| Compound | Space group | System | Theory | Remark | Result | lab value |
|---|---|---|---|---|---|---|
| Na₈TbPaMo₈O₃₂ | I4̄ | - | HSE06 hybrid DFT | 4f levels left out | calculated smallest valence-to-conduction band separation at the same k-point 4.69 eV | - |
| ScVGe | I4/mmm | (001) slab | GGA-PBEsol | - | workfunction 3.0 eV | - |
| In2SbS | P4/mmm | (110) surface | r²SCAN+rVV10 | - | workfunction 4.4 eV | - |
| Mg₄VO₅ | C2/m | - | r²SCAN+U+rVV10 | - | shear modulus of elasticity 132 GPa; Young modulus 316 GPa | - |
| Ca₂V₂O₇ | P1̄ | - | DD-r²SCANH | - | calculated electronic band gap 5.7 eV | band gap = 2.67 eV (powder, UV-visible absorption edge) |
| YZr₃N₄ | R3̄m | - | r2SCAN meta-GGA | - | net magnetization 0.0 μ_B/atom | - |
| Y2Si | Pnma | (001) surface | r2SCAN meta-GGA | - | workfunction 3.2 eV | - |
| Ta₂Se | C2/m | (001) slab | r2SCAN meta-GGA | - | r2SCAN-calculated energy of nondissociative adsorption of H₂O -0.70 eV | - |
| Tc₃Ni₉Ga₃Al | P4/mmm | - | r2SCAN meta-GGA | - | minimum swap energy ΔE_swap over pairs of unlike atoms -0.39 eV | - |
| TlSc3N2 | P63/mmc | - | r2SCAN meta-GGA | - | proportion of the equilibrium crystal habit covered by {0001} faces 14 % | - |
| In₃₁AsN₃₂ | Pm3̄m | - | r2SCAN meta-GGA | - | density 8.41 g/cm³; energy relative to competing phases 209 meV/atom; atomisation energy per atom 3.50 eV/atom | - |
| LiAuS | Fddd | (101) slab | r²SCAN+rVV10 | - | surface energy γ 0.7 J/m2 | - |
| Cs₁₆CaHg₇I₈Br₂₄ | Cm | (010) slab | r2SCAN meta-GGA | - | surface energy γ 0.1 J/m2 | - |
| Mg3TeO6 | R-3 | - | TASK | - | calculated electronic band gap 4.9 eV | - |
| cubic Sc₂O₃ | Ia3̄ | (111) slab | r2SCAN meta-GGA | - | semilocal EA 2.32 eV; depth of the valence band maximum below the vacuum level in semilocal DFT 6.76 eV | - |
| Na2ZnGe2S6 | Cc | - | r2SCAN meta-GGA | - | formation energy from the elements -0.8 eV/atom | - |
| Hg₃TeSe₂ | Cc | - | r2SCAN meta-GGA | - | density 7.81 g/cm³; energy relative to competing phases 9 meV/atom; atomisation energy per atom 1.68 eV/atom; electronic density of states at the Fermi level N(EF) 0.01 per eV per atom | - |
| CoHF₃ | P2₁/c | - | r²SCAN+rVV10 | - | average volume per atom 10 A^3/atom | - |
| ScHfOs₂ | Fm3̄m | face: (1 1 0) | r2SCAN meta-GGA | - | surface energy γ of the (110) face with its energetically favored termination 1.96 J/m2 | - |
| Pt₅S₄ | P2₁/c | - | RPBE | - | RPBE Ead(CO) -0.84 eV | - |
| VMo5 | Cmmm | - | r2SCAN meta-GGA | - | elongation of the equilibrium crystal shape 1.02; equilibrium crystal shape (ECS) flatness 1; average surface energy γ_avg of the Wulff particle 3.16 J/m2; energy of formation for a particle 5 nanometres in size 0.290 eV/atom; sphericity (Wulff construction) 0.97 | - |
| Ba₂MgCl₆ | P2₁2₁2₁ | - | r²SCAN+rVV10 | - | formation energy from the elements -2.7 eV/atom | - |
| TlGaSe2 | I4/mcm | - | HSE06 hybrid DFT | - | calculated smallest valence-to-conduction band separation at the same k-point 1.03 eV; calculated band gap in the presence of spin-orbit coupling 0.83 eV | TlGaSe2 (monoclinic, C2/c): band gap = 1.95 eV (indirect) |
| langasite-type Ba₃Ga₃NbSi₂O₁₄ | - | - | HSE06 hybrid DFT | - | calculated electronic band gap 5.2 eV | - |
| Ti₆NbRh₅ | Immm | compare: mixture | RPBE against the same mixture relaxed again | - | E_RPBE(compound) − E_RPBE(competing-phase mixture) -20 meV/atom | - |
| Au₃F₈ | P2₁/c | - | r²SCAN+D4 | - | formation energy from the elements -1.1 eV/atom | - |
| La₄Mg₃In | R3̄m | - | r2SCAN meta-GGA | - | bulk modulus K 37 GPa | - |
| Tb2PdAg | Fm-3m | - | r2SCAN meta-GGA | - | formation energy from the elements -0.6 eV/atom | - |
| cristobalite-type BAsO₄ | I4̄ | - | DD-RSH-CAM with spin-orbit coupling | - | calculated electronic band gap 9.5 eV | - |
| M-GdTaO₄ | - | - | r2SCAN meta-GGA | - | maximum local magnetic moment 6.87 μB; volume magnetization μ0M 0.00 T; ferromagnetic stabilization energy relative to the lowest competing magnetic order -1 meV per magnetic atom | saturation moment per atom = 1.147 μB (powder, saturating magnetisation at 2 K and 9 T) |
| Ba₄Nb₂WO₁₂ | R3m | - | a fit to the RPA's screening (on r²SCAN's bands) | - | inverse range of the dielectric screening 1.41 Å⁻¹ | - |
| Cu₈MnSn₃Se₄S₈ | Cm | - | HSE06 hybrid DFT | - | calculated electronic band gap 0.0 eV | - |